{"compound": "Ca6ZrSe2S6", "space_group": "Fm-3m", "method": "rev-vdW-DF2", "calculated band gap [eV]": 1.97}
{"compound": "ReSeTe", "space_group": "Pm", "method": "LAK", "calculated band gap [eV]": 0.00}
{"compound": "Ti3AlN2", "space_group": "P63/mmc", "method": "hybrid DFT (HSE06)", "calculated band gap [eV]": 0.00}
{"compound": "Cd5S3Te2", "space_group": "I-4m2", "system": "uniaxial strain ε = -2.25% along [001]", "experimental value": "CdS0.6Te0.4 (alloy): optical gap = 1.54 eV (film, direct allowed transition, Tauc plot)", "method": "optB88-vdW", "calculated band gap [eV]": 0.40}
{"compound": "Cd2Zn2STeSe2", "space_group": "Amm2", "method": "DFT (r2SCAN)", "calculated band gap [eV]": 0.66}
{"compound": "CsK3Au2Bi2", "space_group": "Pm", "method": "DFT (r2SCAN)", "calculated band gap [eV]": 1.01}
{"compound": "TaNSe", "space_group": "R-3m", "system": "at the lattice parameters of TaNS", "method": "vdW-DF-cx", "calculated band gap [eV]": 0.00}
{"compound": "Ga3AlN2P2", "space_group": "Cm", "system": "+1.5% axial strain along [010] at fixed cross-section", "method": "hybrid DFT (HSE06)", "calculated band gap [eV]": 0.91}
{"compound": "1T-TiSe2", "space_group": "P-3m1", "system": "+2.4% uniaxial strain along [1-100]", "experimental value": "unstrained TiSe2 (1T, normal state (1x1x1), P-3m1): band gap = 0.07 eV (300 K, earlier equilibrium experiments)", "method": "HSE12s", "calculated band gap [eV]": 0.00}
{"compound": "Al8Ga", "space_group": "I4/mmm", "method": "DFT (LDA)", "calculated band gap [eV]": 0.00}
{"compound": "MgBe2ZnS4", "space_group": "P-42m", "method": "evGW0@r2SCAN", "calculated band gap [eV]": 4.92}
{"compound": "Mg2SSe", "space_group": "P-4m2", "system": "+0.5% (100) biaxial strain", "method": "TASK", "calculated band gap [eV]": 4.93}